Simulation summary

AgTaW2 [Cmm2] | EAM (force field) | cell volume per atom: 17.0 Å3/atom
Ce (cerium) [Fm-3m], initialized in the C2/m phase | PBEsol | density: 9.636 g/cm3 | average nearest-neighbour interatomic distance: 3.244 Å | a: 4.588 Å | min. NN distance for Ce: 3.244 Å [measured: a = 4.82 Å (dense fcc (low-temperature), below 100 K); Ce (beta, P63/mmc): density 6.688 g/cm³ (293 K)]
YScB2O6 [R-3], (0001) plane strained biaxially by +1% | PBE | calculated direct band gap: 4.452 eV
Cu2AlGaO4 [P-3m1] | LDA (remark: without LO-TO splitting) | highest phonon wavenumber at q = 0 (without LO–TO splitting): 799 1/cm
InGaAl2N4 [Pm] | HSE06@PBE | calculated bandgap: 2.85 eV
alumotantite (aluminum tantalate) | PBEsol | frequency of the lowest Γ-point optical mode (negative values denote imaginary frequencies): 88.22 1/cm | average electronic part of the relative permittivity: 4.949 | n_avg (long-wavelength limit, mean over directions): 2.225
NaAg2PS4 [I-42m] | PBE+D4 | cell volume per atom: 21.9 Å3/atom
In3GaAs4 [Pmm2] | PBEsol | a: 4.226 Å | lattice parameter b: 8.475 Å | unit cell dimension c: 5.977 Å | density: 5.539 g/cm3 | average nearest-neighbour interatomic distance: 2.550 Å | shortest bond length from Ga to its first coordination sphere: 2.474 Å
Pb3Ge5S3Se5, two-dimensional (2D) nanosheet, in the unit cell of Sn3Ge5S3Se5 | HSEsol | calculated bandgap: 1.06 eV
Zn5S4Se [R3m] | r²SCAN+D4 | calculated direct band gap: 2.195 eV
HfZr2TiO8 [C222], (001) plane strained biaxially by -3%, remaining dimensions unchanged | LDA (remark: doubtful) | harmonic average of the effective mass of holes over crystal directions: 2.282 m₀
YSc2InN4 [P2/m] | PET-MAD-S 1.6 (machine-learned potential) | heat of formation: -1.57 eV per atom
Ag4VO4 [I-4], +0.5% biaxial strain in the (100) plane | PBEsol (remark: doubtful) | DOS near EF (about ±0.2 eV): 0.226 states/eV per atom
Bi2RuFeO6 [R3], (0001) plane strained biaxially by -1.5% | PBEsol | cell volume per atom: 12.1 Å3/atom
MnAl4 [Im-3m], on the lattice of MnGa4 | PBE (remark: doubtful) | DOS near EF (about ±0.4 eV): 0.445 states/eV per atom
MoPt2Si3 [Pmc21] | PET-OMAD-S (machine-learned potential) | cell volume per atom: 14.5 Å3/atom [measured: volume 14.57 Å³/atom (293 K, diffraction)]
In3GaSe4 [P3m1], (0001) plane strained biaxially by -0.5% | HSE06@PBE | calculated direct band gap: 1.020 eV
RbCeOSe [Pmm2] | HSEsol | highest spin moment of any atom: 0.873 Bohr magnetons
CaCeFe2O6 [R32], under 8 GPa | PBEsol | magnetization M: 0.48 μB per atom
ZrFe6Si6 [Cmmm], +1.5% uniaxial strain along [1-100] | r2SCAN | magnetization M: 0.00 μB per atom
Hf2CSi [Imm2] | LAK (remark: doubtful: it includes the strain energy of another functional's geometry) | heat of formation: -0.21 eV per atom
Pt6Ge2Si [P-6], -1.6% biaxial strain in the (11-20) plane | MACE-MPA-0 (machine-learned potential) | strain-induced change in total energy: 1.876 meV/atom | average of the two in-plane principal stresses (tension taken as positive): -1.191 GPa
HoCoCd2Ga3 [P-4m2], (001) plane strained biaxially by -1.5% | PBE | magnetization M: 0.53 μB per atom
VSn3S8 [P2/m], +0.75% uniaxial strain along [100] | PBE+D3(BJ) | magnetization M: 0.06 μB per atom